| Crystal | Space group | System | lab value | Theory | Remark | Result |
|---|---|---|---|---|---|---|
| monoclinic C₂H₈CaN₂O₄Te₂ | P2₁/c | at a pressure of 8 GPa | - | HSE06 | - | theoretical smallest direct gap 3.882 eV; hole mass (harmonic mean over directions) 1.410 m_e |
| tetragonal Ag₆PNbS₈ | P4̄m2 | - | - | r2SCAN | - | theoretical smallest direct gap 1.861 eV |
| Ag3HfCl7 | Cm | - | - | HSE06 | - | theoretical smallest direct gap 4.164 eV |
| tetragonal lithium tungsten oxide (Li₄WO₅) | I4 | - | Li4WO5 (P-1): optical gap 4.12 eV (powder, absorption onset in UV-Vis diffuse reflectance) | PBEsol | doubtful: two programs disagree under PBEsol | theoretical smallest direct gap 3.327 eV |
| rhombohedral Ba₂AuO₂F | R3̄m | - | - | DD-r²SCANH | - | theoretical smallest direct gap 4.828 eV |
| monoclinic ordered Si₁.₅Ge₀.₅C₃ | Cm | +2.4% strain applied along the [100] axis | - | PBEsol | doubtful: the gap is so narrow that the bands may be crossed or inverted | theoretical smallest direct gap 0.547 eV |
| orthorhombic CS₂ | Pnma | at a pressure of 1 GPa | - | rVV10 | - | theoretical smallest direct gap 2.546 eV |
| indium chloride (InCl₃) | - | two-dimensional (2D) nanosheet | - | GW (G0W0 from r²SCAN) | - | theoretical smallest direct gap 7.402 eV |
| tetragonal magnesium cadmium zinc sulfide (MgCd₆ZnS₈) | P4̄2m | at a pressure of 1 GPa | - | LC-ωPBE | - | theoretical smallest direct gap 7.533 eV |
| orthorhombic In₃AlP₂As₂ | Cmm2 | - | - | HSE06 | - | theoretical smallest direct gap 1.436 eV |
| rhombohedral LaAlAs₂O₆ | R3̄ | - | - | HSE06 | - | theoretical smallest direct gap 4.419 eV; hole mass (harmonic mean over directions) 1.844 m_e |
| rhombohedral Ga₂Al₂B₃As₇ | R3m | at a pressure of 15 GPa | - | BEEF-vdW | - | theoretical smallest direct gap 0.353 eV |